We ran DD-RSH-CAM with spin-orbit coupling on Hg1 Mg2 Te3 (Imm2) and found that its computed band-gap energy is 2.20 eV.
We ran r2SCAN with spin-orbit coupling, by independent particles and with the shift to HSE06's gap on Cd3 S1 Te2 (P3m1) (gap: HSE06, wavelength: 589, thickness: 500) and found that its spread in the absorption edge across light polarizations with SOC is 0.30 eV, its α_SOC(589 nm) is 3.48 per μm, its maximum theoretical photovoltaic efficiency of a 500 nm thick absorber layer including spin-orbit coupling is 19.9 % and its IPA optical dielectric constant including spin-orbit interaction is 6.89.
When In3AlSb4 (P-43m) is calculated with r2SCAN+rVV10, the frequency of the lowest-lying optic mode at the zone centre is 39 cm⁻¹ and the ω_max(Γ) with LO–TO splitting is 301 cm⁻¹.
When lead cobalt tungstate (Pb2CoWO6) (C2/m) is calculated with r2SCAN+U, the shear elastic modulus is 44 GPa and the E is 121 GPa.
When Au2 Ga1 In1 O4 (P-3m1) is calculated with strained cells' stresses (r2SCAN), the longitudinal modulus CL as entered in AMSET is 212 GPa.
When Ca1 In2 Pt1 (Cmcm) is calculated with the Boltzmann equation for a metal (on r2SCAN's electron-phonon coupling, with PBEsol's spin-orbit correction), the electron mean free path λ at 300 K (r2SCAN, with any SOC correction) is 10.5 nm, the phonon contribution to the electrical resistivity at 300 K at the r2SCAN level, with any spin-orbit coupling (SOC) correction included is 17.17 uOhm cm, the r2SCAN resistivity of a square wire of width 8 nm at 300 K, including any spin-orbit correction is 28.8 uOhm cm, the Drude relaxation time at 300 K is 13.7 fs, the resistivity anisotropy ρ_max/ρ_min (r2SCAN, with any spin-orbit correction) is 2.06 and the minimum over directions of the phonon-limited resistivity ρ at 300 K (r2SCAN, with SOC correction if any) is 13.43 uOhm cm.
We ran DD-r2SCANH with spin-orbit coupling on Ba1 K2 O2 (P-3m1) and found that its computed band-gap energy is 4.92 eV.
We ran r2SCANh on stoiberite (Cu5V2O10) (remark: the magnetic order is undecided) and found that its net magnetization is 0.06 μB/atom.
We ran DFT-r2SCAN on Ga1 O1 Zr3 (Cmcm) and found that its plasma frequency anisotropy ωp,mid/ωp,max along the principal axes is 0.60, its planar-surface αs is 46 %, its light transmittance τv of a layer of thickness 200 nm under daylight illumination is 0.00 %, its LSPR quality factor −ε′/ε″ (λ = 555 nm) is 0.00, its optical reflectivity at a wavelength of 555 nm is 49 % and its polarization contrast in reflectance at 555 nm is 6 points.
When Al2 C2 N1 Ti5 (R-3m) is calculated with phonons alone in r2SCAN, at 300 K, the electron mean free path λ at 300 K (r2SCAN, with any SOC correction) is 8.7 nm and the phonon contribution to the electrical resistivity at 300 K at the r2SCAN level, with any spin-orbit coupling (SOC) correction included is 28.64 uOhm cm.
We ran DFT-r2SCAN on cesium tetrabromozincate (Cs2ZnBr4) (Pnma) and found that its cell volume per atom is 38.7 Å³ per atom. Experiment gives it a volume of 38.24 Å³/atom (diffraction).
We ran DFT-r2SCAN on Co1 Fe14 Ga1 (Cmmm) and found that its net magnetization is 2.40 μB/atom.
We ran r2SCAN+U on Mg1 O4 Ti2 (Cc) and found that its cell volume per atom is 10.6 Å³ per atom.
When In3 Pd2 Sc3 (20-21) (P-62m) is calculated with DFT-r2SCAN, the surface formation energy is 1.25 J/m².
We ran HSE06 with spin-orbit coupling on Bi1 Cu1 P2 Se6 (R-3) and found that its computed band-gap energy is 1.62 eV. Measurements on Bi1 Cu1 P2 Se6 (P-31c) find a band gap of 1.2 eV (powder, 295 K, diffuse reflectance).
When orthorhombic nickel germanide is calculated with r2SCAN+rVV10, the width of the energy window where the principal components of Re ε differ in sign is 0.00 eV, the chroma in the L*a*b* color space is 6, the L* colour parameter is 79, the a* value is 0.00, the CIE b* is 6 and the smallest principal plasma frequency ħω_p is 4.66 eV.